| Compound | Symmetry | Case | Theory | Bulk modulus [GPa] | experimental value |
|---|---|---|---|---|---|
| TaNb2CN2 | P-6m2 | - | PET-MAD-S 1.6 (machine-learned potential) | 267 | - |
| MgGeN$_2$ | R3m | (0001) biaxial strain, ε = -1.2% | GGA-PBEsol | 150 | - |
| Ta$_2$NbCN$_2$ | P3m1 | - | PET-OMat-S (machine-learned potential) | 312 | - |
| HfZrCO | P3m1 | - | SevenNet-l3i5 (machine-learned potential) | 208 | - |
| WMoCSi | P3m1 | - | MACE-MPA-0 (machine-learned potential) | 232 | - |
| Ta$_2$Re$_3$ | R$\bar{3}$m | - | r²SCAN | 310 | - |
| 4H-ZnS | P63mc | started as P63mc | GGA-PBEsol | 79 | ZnS (zincblende, F-43m): bulk modulus = 77.6 GPa |
| rhombohedral KNbO$_3$ | - | - | LAK | 113 | KNbO3 (orthorhombic, Amm2): bulk modulus = 143 GPa (300 K, isothermal, Murnaghan fit to 12 GPa, high-pressure X-ray diffraction) |
| NaCl-type BaO | - | - | GGA-PBEsol | 78 | bulk modulus = 68.5 GPa |
| LiPdGa$_2$ | Fm$\bar{3}$m | - | GGA-PBEsol | 99 | - |
| HfSiC$_2$ | P3m1 | (0001) biaxial strain, ε = +1.6% | GGA-PBEsol | 159 | - |
| GaBAs$_2$ | R3m | (0001) biaxial strain, ε = -1.5% | GGA-PBEsol | 101 | - |
| B1 ScP | - | - | GGA-PBEsol | 104 | - |
| InVNAs | R3m | - | PET-OMat-S (machine-learned potential) | 40 | - |
| CuIr | P$\bar{3}$m1 | - | GGA-PBEsol | 255 | - |
| half-Heusler LiZnP | - | at a pressure of 6 GPa | GGA-PBEsol | 95 | - |
| AuCu3-type YPt$_3$ | - | - | GGA-PBEsol | 198 | - |
| NaGe$_3$ | Pm$\bar{3}$m | - | GGA-PBEsol | 56 | - |
| hcp Tc | P63/mmc | - | PET-OMAD-S (machine-learned potential) | 276 | bulk modulus = 281 GPa |
| KH | Fm-3m | - | PET-OMAD-S (machine-learned potential) | 14 | bulk modulus = 15.6 GPa (powder, high-pressure X-ray diffraction) |
| ScInN$_2$ | P3m1 | (0001) biaxial strain, ε = -1% | GGA-PBEsol | 147 | - |
| rutile GeO2 | P42/mnm | at 8 GPa | PET-OMAD-S (machine-learned potential) | 264 | GeO2 (rutile, P42/mnm) at ambient pressure: bulk modulus = 265 GPa |
| TiAl3-type TaNi$_3$ | - | - | r²SCAN | 243 | - |
| HfWN | P3m1 | - | SevenNet-0 (machine-learned potential) | 253 | - |